Calculated properties

formula	space group	case	lab value	theory	remark	result
GaFe6	C2/m	-	-	r2SCAN meta-GGA	-	mean atomic volume 11.9 Å3/atom
VMg4O5	C2/m	-	-	HSE06 hybrid DFT	-	calculated band gap 3.32 eV
Mo3Ni2O8(11-20) surface	P6_3mc	-	-	r2SCAN+U	-	surface energy γ 1.03 J m⁻²
Co4MnTh	P-6m2	-	-	r2SCAN meta-GGA	-	E_form -0.09 eV/atom
Rh5FeSc2B2	P4/mbm	-	saturation moment per atom = 0.33 μB (ordered Ti3Co5B2 type, maximum measured value)	r2SCAN meta-GGA	-	maximum local magnetic moment 3.47 μB; magnetization 0.42 T; absolute spin polarisation at the Fermi level 8 %; min(E_non-FM) − EFM 47.1 meV per magnetic atom
Zn3Co	I4/mmm	-	-	r2SCAN meta-GGA	-	E_form -0.03 eV/atom
La4O4Se3	Amm2	-	band gap = 1.89 eV (diffuse reflectance)	evGW0	-	calculated band gap 2.90 eV
Cu4O3	I4_1/amd	-	-	r2SCAN meta-GGA	-	incompressibility 140 GPa
PuAc2O6	Pnnm	-	-	r2SCAN meta-GGA	the magnetic order is undecided	magnetization M 0.22 μB/atom
BaSiP2	I-42d	-	-	HSE06 hybrid DFT	-	magnetization M 0.00 μB/atom
gamma-copper(II) molybdate	P-1	-	-	r2SCAN+U	the magnetic order is undecided	maximum local magnetic moment 0.73 μB; magnetization 0.00 T; min(E_non-FM) − EFM -18 meV per magnetic atom
Ir2EuSi2	I4/mmm	-	band gap = 0 eV (a metal, no gap)	r2SCAN meta-GGA	-	calculated band gap 0.00 eV
NaLiV2O6	C2/c	(110) surface	-	r2SCAN meta-GGA	-	surface energy γ 0.38 J m⁻²
Sn5S6	C2/m	(100) surface	-	r2SCAN+rVV10	-	surface energy γ 0.17 J m⁻²
Nb5Ge4	Pnma	-	-	r2SCAN meta-GGA	-	magnetization M 0.00 μB/atom
stannite InZn2CuSe4	-	-	-	r2SCAN meta-GGA	-	D_calc 5.49 g/cm³; E_hull (compound itself excluded from the hull) 5 meV atom⁻¹; cohesive energy per atom 3.12 eV/atom